Computed values

[r²SCAN] Ga4Al3Sb4As3 in Imm2: polycrystalline longitudinal sound velocity = 4.800 km s⁻¹, speed of sound (shear waves, polycrystal) = 2.793 km s⁻¹, Debye temperature from elastic wave velocities = 309.9 K
[PET-OMat-S (machine-learned potential)] Co3Zn2Pb in P-3m1: wavenumber of the lowest-lying optical phonon at the Brillouin zone centre (negative if imaginary) = 107.9 cm-1
[HSE06] trigonal Cd5ZnSSe5 in P3m1, no. 156, -3% biaxial (0001) strain at constant perpendicular cell length: theoretical smallest direct gap = 1.594 eV, directional harmonic mean hole mass ⟨1/m_h*⟩⁻¹ = 0.347 mₑ, mean biaxial stress (tension positive) = -3.921 GPa
[PBEsol] tetragonal Tl2AsBi in I-42d, no. 122, (110) biaxial strain, ε = -1.2%: volume = 34.5 Å³ per atom
[HISS] orthorhombic Al2SiO5 in Cmcm, no. 63: speed of sound (shear waves, polycrystal) = 6.029 km s⁻¹, Debye temperature from elastic wave velocities = 958.9 K [measured: Al2SiO5 (andalusite, Pnnm): transverse speed of sound = 5.611 km/s (single crystal, 298 K, Hill average from single-crystal elastic constants, Brillouin scattering); Al2SiO5 (sillimanite, Pnma): Debye temperature = 772 K (from elastic constants)]
[HSE06] orthorhombic Na2Pt3O4 in Immm, no. 71: theoretical bandgap = 1.67 eV
[PBEsol] monoclinic Cr2Ge4SeTe5 in C2/m, no. 12: volume = 23.5 Å³ per atom
[r²SCAN] SrSn3Ti4O12 in Amm2: theoretical smallest direct gap = 1.534 eV
[HSE06] monoclinic CsGdSeS in P2/m, no. 10: G_Hill = 23.42 GPa, aggregate Young's modulus Y (VRH) = 58.42 GPa, largest local spin magnetic moment μ_spin = 7.027 μB, VRH Poisson's ratio = 0.247, polycrystalline longitudinal sound velocity = 3.643 km s⁻¹, speed of sound (shear waves, polycrystal) = 2.111 km s⁻¹
[OFR2] cubic Li2CaGe in Fm-3m, no. 225: volume = 17.5 Å³ per atom
[MGGAC] Sc3S4 in C2/m: N(E) within ~0.2 eV of E_F = 0.295 states/eV per atom
[PBEsol] cubic Hf3Sn in Pm-3m, no. 221: volume = 20.9 Å³ per atom
[LAK] alpha-tin(II) sulfide in Pnma, no. 62, (001) biaxial strain, ε = +0.8%: m_e* = 0.29 mₑ [measured: unstrained SnS (Pnma): electron mass = 0.45 m_e (density-of-states, approximate)]
[PBEsol] monoclinic Nb8Ni3Pd in C2/m, no. 12: Debye temperature from elastic wave velocities = 366.3 K
[HSE06] monoclinic Sr5N2Se2 in C2/m, no. 12, (001) biaxial strain, ε = -1.5%: theoretical bandgap = 1.56 eV
[PET-OMAD-S+D3(BJ) (machine-learned potential)] SnBr2I2 in C2/c, at 2 GPa: volume = 31.6 Å³ per atom
[PBEsol] orthorhombic AuLiS in Cmcm, no. 63: volume = 19.0 Å³ per atom [measured: AuLiS (Fddd): volume = 18.69 Å³/atom (153 K, diffraction)]
[PBEsol] monoclinic BaAu2Bi2 in P2_1/m, no. 11: N(E) within ~0.2 eV of E_F = 0.315 states/eV per atom
[HSE06] cadmium silicon phosphide chalcopyrite, uniaxial strain ε = -1.6% along [110]: mean transverse normal strain = 0.470 %
[r²SCAN] KScTe2 in P63/mmc (remark: without LO-TO splitting): highest phonon wavenumber at q = 0 (without LO–TO splitting) = 246 cm-1
[HSE06] tetragonal Ba3Hf2Se7 in I4/mmm, no. 139: formation energy from the elements = -1.91 eV per atom
[SOGGA] hexagonal W3Co2Al3 in P-62m, no. 189: volume = 14.0 Å³ per atom
[r2SCAN+D3(BJ)] NbMo3Se7Te in P3m1, +2% biaxial strain in the (0001) plane: total energy per atom referenced to zero strain = 10.55 meV/atom, mean biaxial stress (tension positive) = 3.967 GPa
[MACE-MPA-0 (machine-learned potential)] cubic TiCo4Ir in F-43m, no. 216 (remark: without LO-TO splitting): highest phonon wavenumber at q = 0 (without LO–TO splitting) = 286 cm-1